Simulation summary

DFT (LDA) run on NiPt2W(100) surface (No. 139), 7.6 Å slab finished: electron work function = 5.34 eV
r2SCAN+rVV10 run on Ga7Te10 (R32) finished: E_form = -0.39 eV atom⁻¹; vs measured: formation enthalpy -958 kJ/mol (relying on a tabulated enthalpy of Ga₂Te₃, at 298 K, by the electromotive force method)